Sb₂Te₃, neutral Sb-site vacancy in a sheet, supercell size: 35 atoms, chemical potential limit: Te-rich; PBE; energy of formation: 1.43 eV
Pd₂TeS₃ (Pc); rev-vdW-DF2; calculated bandgap: 0.00 eV
(1 0 0) Mo₂TiHfSi₄ surface (C2/m), 12.5 Å thick; r²SCAN; average nearest-neighbor distance ⟨dNN⟩: 2.477 Å; slab thickness d between the centres of the outermost atoms: 11.17 Å; shortest interatomic contact: 2.358 Å
Li2AgCd, (100) film, about 11 Å thick ({110} on the underlying cubic axes), with Au for the outermost Ag; PBEsol; WF: 3.76 eV
InAlO3 (Cm); rSCAN (remark: doubtful); hole effective mass (harmonic mean over directions): 4.259 m_0
MoWSe₄ (Pmma); PBE; calculated direct band gap: 1.064 eV [experiment: MoWSe4 (alloy, P63/mmc): smallest direct gap = 1.56 eV (optical absorption at room temperature)]
FeB-type HfSi (Pnma), (100) surface, 10.2 Å film; rev-vdW-DF2; WF: 3.15 eV
(0 0 1) NiRuGe₂ surface (P2₁), 9.5 Å thick; revPBE (remark: doubtful: it includes the strain energy of another functional's geometry); surface energy: 1.64 J m⁻²
(0001) D019 SnMg₃ surface, 10.3 Å thick; r2SCAN+SOC; WF: 3.67 eV
NbC (Immm); SevenNet-0 (machine-learned potential); volume: 11.4 A^3/atom [experiment: NbC (Fm-3m): volume = 11.16 Å³/atom (diffraction)]
(0 0 1) Ni₃Co₂ surface (Immm), 18.4 Å thick; LDA; net magnetization: 1.02 Bohr magnetons per atom
Cd₃ZnSSeTe₂ (Pmm2); PBE; volume: 30.2 A^3/atom
(1 0 0) Pt₃W surface (I4/mmm), 7.8 Å thick; PET-OMAD-S (machine-learned potential); surface energy: 2.52 J m⁻²
InSbSTe2 (R3m), sheet, 1 layer; PBE+D3(BJ) (remark: doubtful: the gap is so narrow that the bands may be inverted); hole effective mass (harmonic mean over directions): 0.350 m_0
HfRh3 (Pm-3m), neutral H interstitial, 32-atom cell; TPSS; N(E) within ~0.4 eV of EF: 0.808 states/eV per atom
Ti₅Hf₂N₇ (P1̄), Bi replacing Ti (site 3 of 3), 1 in every 10 substituted; PET-OMat-S (machine-learned potential); energy of substitution: 7.89 eV
Al₂CuCo (Cmmm); MACE-MPA-0 (machine-learned potential); Voigt–Reuss–Hill shear modulus: 56.91 GPa; modulus of elasticity (Hill average): 146.7 GPa; ν_VRH: 0.288; polycrystalline longitudinal sound velocity: 6.170 km/s; aggregate shear-wave velocity VS: 3.365 km/s; θD from elastic constants: 457.4 K
(0 0 1) Pt₂Mo surface (Immm), 4.1 Å thick; PET-OMAD-S (machine-learned potential); surface energy: 2.63 J m⁻²
SnHfSSe₃ (P3m1), neutral Se-site vacancy (site 3 of 3), 24-atom supercell; SCAN (remark: doubtful: the moment doesn't fit the electron count, so bands are partly filled on this k-mesh); calculated largest Eg near the Fermi energy: 0.492 eV; calculated energy gap between occupied and unoccupied states: 0.000 eV
In2AlP2Sb (I-4m2), Ge substituting for In, 1 in 10; r²SCAN (remark: doubtful); energy of substitution: 1.30 eV
Al₆P₄SbAs (Cm); PBEsol; density: 3.017 g/cc; average nearest-neighbor distance ⟨dNN⟩: 2.397 Å; lattice parameter a: 6.876 Å; b-axis length: 11.91 Å; lattice parameter c: 6.876 Å; interaxial angle β in the conventional cell: 109.4 deg
(112̄0) AlInSc₂N₄ surface (R3̄m), 6.3 Å thick; PBE0; calculated direct band gap: 2.352 eV
MoN (P6₃/mmc); LDA; volume: 9.7 A^3/atom [experiment: MoN (P63mc): volume = 10.01 Å³/atom (diffraction)]
Nb₂YLaO₈ (C2), Hf replacing Nb (site 2 of 2), 1 in every 4 substituted; PBEsol; cell spin magnetic moment: 0.924 μ_B; maximum spin magnetic moment on a single atom: 0.152 μ_B